Calculated properties

Hf<sub>3</sub>V<sub>3</sub>Ag<sub>4</sub> (Amm2, No. 38) was studied in hybrid DFT (HSE06), where its theoretical electronic band gap equals 0.00 eV.
Within DFT (PBEsol), the (101) surface of TiNb4Ge3 (I4/mcm) (11.2 Å film) is found to have a theoretical electronic band gap of 0.00 eV.
Within r²SCAN+rVV10, the (11-20) PbMn<sub>2</sub>Cl<sub>6</sub> surface (P-31m, No. 162) (slab thickness = 12.9 Å) is found to have a theoretical electronic band gap of 2.81 eV.
BaSrLa2CoTe2O12 (R3) was studied in r²SCAN+rVV10, where its theoretical electronic band gap equals 1.62 eV.
Within hybrid DFT (HSE06), the (101) surface of RuNi2Al3 (P4/mmm) (11.2 Å film) is found to have a theoretical electronic band gap of 0.00 eV.
the (001) TiNb<sub>2</sub>Si<sub>6</sub> surface (C222, No. 21) (slab thickness = 19.7 Å) was studied in hybrid DFT (HSE06), where its theoretical electronic band gap equals 0.00 eV.
Zr<sub>2</sub>VMnGe<sub>2</sub> (P-4m2, No. 115) was studied in DFT (PBEsol) (remark: doubtful), where its theoretical electronic band gap equals 0.00 eV.
Within HSE12, a film with its surfaces parallel to the (100) planes of LaIrSn<sub>3</sub> (thickness t ≈ 10 Å (ordered-cell indices)) is found to have a theoretical electronic band gap of 0.00 eV.
Within hybrid DFT (HSE06), HfZr<sub>3</sub>Pt<sub>4</sub>Al<sub>2</sub>Bi<sub>2</sub> (C2, No. 5) is found to have a theoretical electronic band gap of 1.25 eV.
Within DFT (r2SCAN), Zr<sub>2</sub>GaN (R3m, No. 160) is found to have a theoretical electronic band gap of 0.00 eV.
Within DFT (PBEsol), the (010) surface of V3Al (Cmmm) (6.4 Å film) is found to have a theoretical electronic band gap of 0.00 eV. Experimentally, bulk V3Al (phase not stated) has a band gap of 0 eV (a metal, no gap).
CmO<sub>2</sub> (Fm-3m, No. 225) was studied in hybrid DFT (HSE06) (remark: doubtful), where its theoretical electronic band gap equals 0.00 eV.
Within hybrid DFT (HSE06), the (100) ScAuAg surface (P4/nmm, No. 129) (slab thickness = 5.3 Å) is found to have a theoretical electronic band gap of 0.00 eV.
Within PBEsol+D3, Sn<sub>5</sub>S<sub>2</sub>Se<sub>8</sub> (C2/m, No. 12) is found to have a theoretical electronic band gap of 0.80 eV. Measurements on SnS0.4Se1.6 (alloy, P-3m1) find a band gap of 1.41 eV (300 K, piezoreflectance).
Within DFT (r2SCAN), TiAlIr<sub>2</sub>Co<sub>4</sub> (Pmm2, No. 25) is found to have a theoretical electronic band gap of 0.00 eV.
A nanosheet of InGa<sub>3</sub>TeSe<sub>3</sub> (Cm, No. 8) (1 ML) was studied in HISS, where its theoretical electronic band gap equals 2.20 eV.